Computed values

crystal & space group & case & measured & method & remark & calculated energy gap [eV] \\
\hline
As$_{3}$GaN$_{4}$ & P3m1, No. 156 & - & - & HISS & - & 0.00 \\
ordered PbGe$_{0.5}$Sn$_{0.5}$ & Pmm2, No. 25 & at 4.5 GPa & - & optB88-vdW & - & 0.00 \\
Ba$_{2}$Ca$_{2}$Ag$_{4}$AsP$_{3}$ & Cm, No. 8 & - & - & GW (G0W0@r2SCAN) & - & 0.33 \\
HfZr$_{2}$AlC$_{4}$ & Pmmm, No. 47 & - & - & r2SCAN-L & - & 0.00 \\
NiNO$_{2}$F$_{6}$ & Cmmm, No. 65 & at 1.5 GPa & - & r2SCAN+D3(BJ) & - & 0.00 \\
ordered Ta$_{0.75}$Nb$_{0.25}$Rh & I4/mmm, No. 139 & - & - & HSE06 & - & 0.00 \\
scheelite-type SrMoO4 & I41/a & +1.5% biaxial strain in the (001) plane, other dimensions held & - & GLLB-SC & - & 6.03 \\
cobalt digermanide & Cmce, No. 64 & +1.5% biaxial strain in the (001) plane, other dimensions held & unstrained CoGe2 (phase not stated): band gap = 0 eV (metallic, no gap) & PBEsol & - & 0.00 \\
SiN2 & Pa-3 & +2% uniaxial strain along [111], other dimensions held & - & M05 & - & 6.98 \\
indium sulfide & C2/m, No. 12 & on the lattice of Sn2S3 & unstrained In2S3 (β, I41/amd): band gap = 2.0 eV & HSE06 & - & 1.46 \\
LiSnNO & R3m, No. 160 & on the lattice of LiGeNO & - & SCAN+rVV10 & - & 1.87 \\
CoTeI & Pmmn, No. 59 & at 3 GPa & - & LDA & - & 0.00 \\
hexagonal tungsten mononitride & P$\bar{6}$m2, No. 187 & +1.8% shear strain between [1-100] and [11-20] & - & HSE06 & - & 0.00 \\
HfPt4S10 & C2/m & - & - & HSE06 & - & 1.57 \\
Ca$_{2}$MgTe$_{3}$ & Cc, No. 9 & - & - & GLLB-SC & - & 5.16 \\
Pt$_{9}$Al$_{2}$Sn & P$\bar{3}$m1, No. 164 & - & - & HSE06 & - & 0.00 \\
LaAuGa$_{6}$ & P4/mmm, No. 123 & at 10 GPa & - & PBEsol & - & 0.00 \\
Ni$_{2}$Cu$_{3}$ & P$\bar{3}$m1, No. 164 & - & - & PBEsol & - & 0.00 \\
CsNa$_{2}$BiBr$_{6}$ & R3, No. 146 & -2.4% biaxial strain in the (0001) plane & - & r2SCANh & - & 4.53 \\
dhcp palladium & - & +1.6% uniaxial strain along [11-20], other dimensions held & unstrained Pd (phase not stated): band gap = 0 eV (a metal, no gap) & HSE12s & - & 0.00 \\
YAgTe2 & Pmm2 & - & - & HSE06 & - & 0.46 \\
Mg$_{4}$MoTeO$_{10}$ & Amm2, No. 38 & - & - & HSE06 & - & 3.56 \\
MgGeS3 & R-3 & - & - & TASK & - & 1.74 \\
HfIr$_{2}$Cu & P4/mmm, No. 123 & - & - & r2SCAN+SOC & - & 0.00 \\
RuNi$_{2}$Ga$_{3}$ & P4/mmm, No. 123 & - & - & AM05 & - & 0.00 \\
magnesium germanium nitride & I$\bar{4}$2d, No. 122 & -1.2% biaxial strain in the (110) plane & MgGeN2 (Pna21): band gap = 4.28 eV (film, optical transmittance) & HSE06 & - & 4.07 \\
AuPd$_{2}$In & I4/mmm, No. 139 & - & - & AM05 & - & 0.00 \\
RbMgBi & P4/nmm, No. 129 & -1.5% biaxial strain in the (110) plane & - & HSE06 & - & 0.94 \\
ordered Ga$_{0.125}$Al$_{0.875}$N & Cmmm, No. 65 & +2% biaxial strain in the (001) plane, other dimensions held & - & HSE06 & - & 4.38 \\
Ti$_{2}$Se$_{3}$ & R$\bar{3}$c, No. 167 & +0.5% biaxial strain in the (0001) plane & - & HSE06 & doubtful & 0.92 \\
Hg$_{4}$SSe$_{2}$Te & P$\bar{4}$m2, No. 115 & - & - & HISS+SOC & doubtful: so small a gap may close between the k-points & 0.08 \\
Mg2Bi2O7 & C2/m & - & - & HSEsol & - & 2.21 \\